Computed values

Compound & Space group & System & observed & Theory & Remark & Result \\
\hline
ScPbPBr2 & P-6m2 & - & - & r²SCAN+rVV10 & - & calculated band gap 1.32 eV \\
La$_{2}$LuAl$_{3}$Se$_{9}$ & Cmmm, orthorhombic & external pressure of 6 GPa & - & DFT (r2SCAN) & - & cell volume per atom 22.1 Å³ per atom \\
NbO$_{2}$ & P4$_{2}$/mnm, tetragonal & fixed VO$_{2}$ cell & - & DFT (r2SCAN) & - & D(E) averaged from about 0.2 eV below to about 0.2 eV above E$_{F}$ 0.474 states/eV per atom \\
CdHf$_{5}$ & P$\bar{6}$2m, hexagonal & - & - & SevenNet-0 (machine-learned potential) & - & formation enthalpy 0.02 eV/atom \\
CsNiCl$_{3}$ & R$\bar{3}$m, rhombohedral & - & CsNiCl3 (P63/mmc): volume 25.93 Å³/atom (100 K, diffraction) & DFT-LDA & doubtful & cell volume per atom 22.4 Å³ per atom \\
TaNi$_{3}$GeSi$_{3}$ & Pm, monoclinic & - & - & revTPSS & - & cell volume per atom 13.1 Å³ per atom \\
CoZnO2 & P3m1 & -3% biaxial strain in the (0001) plane & - & DFT (r2SCAN) & not the ground state & magnetic moment 0.75 μ_B/atom \\
La2LuAlO6 & C2/m & -3.6% uniaxial strain along [010], other dimensions held & - & DFT (PBEsol) & - & energy relative to the unstrained structure 15.97 meV per atom; longitudinal stress in uniaxial tension (+) or compression (−) -11.30 GPa \\